| crystal | space group | case | method | remark | result | measured |
|---|---|---|---|---|---|---|
| FrRb$_{11}$(OCN)$_{11}$(SCN) | P1 | - | r2SCANh | - | theoretical band gap E$_g$ 5.55 eV | - |
| Sr$_4$SiP$_4$ | P-43n | - | HSE | - | theoretical band gap E$_g$ 2.00 eV | - |
| BaScSbS | P4/nmm | - | r2SCAN+rVV10 | - | compression modulus 54 GPa | - |
| LaY(BO$_3$)$_2$ | Pmn2$_1$ | (011) slab | r²SCAN | - | γ$_{surf}$ 0.87 J/m^2 | - |
| W$_{25}$Re$_3$GeAs | P4mm | - | r²SCAN | - | calculated density 18.60 g/cm^3; decomposition energy (negative if stable) 48 meV per atom; crystal binding energy relative to isolated atoms 7.58 eV/atom; D(E$_F$) 0.53 per eV per atom | - |
| NaCuTe | P63/mmc | - | r2SCAN+rVV10 | - | volume 23.2 Å3/atom | NaCuTe (P4/nmm): volume = 22.73 Å³/atom (diffraction) |
| FeRuGe$_3$ | P-4c2 | - | r²SCAN | - | calculated density 8.57 g/cm^3; decomposition energy (negative if stable) 119 meV per atom; crystal binding energy relative to isolated atoms 4.58 eV/atom | - |
| ScBr$_2$ | P-3m1 | - | r2SCAN+D4 | - | exfoliation energy (E$_{exf}$) 11.6 meV/Å² | - |
| Ta$_3$NbNi$_2$ | Cmmm | (021) slab, nonmagnetic calculation | r²SCAN | - | γ$_{surf}$ 2.92 J/m^2 | - |
| α-VTeO$_4$ | - | - | r2SCAN+U+rVV10 | - | calculated density 5.19 g/cm^3; decomposition energy (negative if stable) 15 meV per atom | - |
| Li$_2$Mg$_{11}$Cd$_4$Ge$_2$Te$_{18}$ | C222 | - | r²SCAN | - | ΔH$_f$ -0.80 eV/atom | - |
| PtIn | C2/m | - | r²SCAN | - | calculated density 13.23 g/cm^3; decomposition energy (negative if stable) 43 meV per atom; crystal binding energy relative to isolated atoms 4.62 eV/atom; D(E$_F$) 0.31 per eV per atom | - |
| ZrAl4C4 | P-3m1 | - | HSE | - | theoretical band gap E$_g$ 0.00 eV | - |
| Cd$_4$SeS$_3$ | Pmn2$_1$ | - | r²SCAN | - | calculated density 4.95 g/cm^3; decomposition energy (negative if stable) 2 meV per atom; crystal binding energy relative to isolated atoms 2.76 eV/atom | - |
| germanium ditelluride | P3m1 | - | r2SCAN+D4 | - | ΔH$_f$ 0.00 eV/atom | - |
| Cu$_{16}$PdIn$_8$Al$_8$S$_{31}$ | P1 | - | r2SCANh | - | calculated density 4.28 g/cm^3 | - |
| Na$_2$ZrTeO$_6$ | R3 | (0001) slab | r²SCAN | - | γ$_{surf}$ 0.39 J/m^2 | - |
| Cs$_3$Y$_2$I$_9$ | C2/c | - | a calculation of Ce³⁺'s light (PBEsol ΔSCF and a learned potential's force constants) | - | bandwidth of each component of the Ce³⁺ emission doublet at 300 K 310 meV | - |
| LiIn$_2$Al$_2$Sb$_3$Te$_2$ | I-4m2 | - | r2SCAN+rVV10 | - | G 20 GPa; Young's modulus 51 GPa | - |
| Ba$_2$CaSnTe$_4$ | P2/m | - | HSE | - | ΔH$_f$ -1.51 eV/atom | - |
| L10 iron palladium | - | neutral Fe vacancy, Fe-rich limit | r²SCAN | - | formation energy 1.34 eV | - |
| NiCuZn2 | P4/mmm | (103) surface, no spin | r²SCAN | perhaps lowered by a distortion | γ$_{surf}$ 1.45 J/m^2 | - |
| cristobalite-type germania | P4$_1$2$_1$2 | - | HSE | - | theoretical direct band gap 5.50 eV; calculated density 3.71 g/cm^3; decomposition energy (negative if stable) 15 meV per atom | GeO2 (phase not stated): density = 4.25 g/cm³; GeO2 (rutile, P42/mnm): band gap = 4.68 eV |
| GeSiTe | Cmcm | - | r2SCAN+D4 | - | ΔH$_f$ 0.00 eV/atom | - |
| La2Pt5Bi3 | Ibam | - | r²SCAN | - | volume 23.9 Å3/atom | - |
| TiNbV2O9I | P4/n | - | r2SCAN+rVV10 | - | calculated density 3.89 g/cm^3; crystal binding energy relative to isolated atoms 6.08 eV/atom | - |
| Lu$_4$Mn$_4$B$_{13}$C$_3$ | Pm | (010) slab | r²SCAN | - | γ$_{surf}$ 2.66 J/m^2 | - |
| Ni$_9$Pt | P4/mmm | - | r²SCAN | - | net spin moment 0.70 Bohr magnetons per atom | - |
| TaV4S8 | Cm | - | HSE | - | theoretical direct band gap 1.10 eV | - |
| Rb$_2$Ta$_2$WTeO$_{12}$ | C2/m | - | r²SCAN | - | calculated density 6.26 g/cm^3; decomposition energy (negative if stable) 3 meV per atom; crystal binding energy relative to isolated atoms 5.85 eV/atom | - |
| WTe | P6$_3$/m | - | r2SCAN+rVV10 | - | volume 27.3 Å3/atom | - |
| TiMoN$_2$ | Pmm2 | - | OFR2 | - | volume 9.7 Å3/atom | - |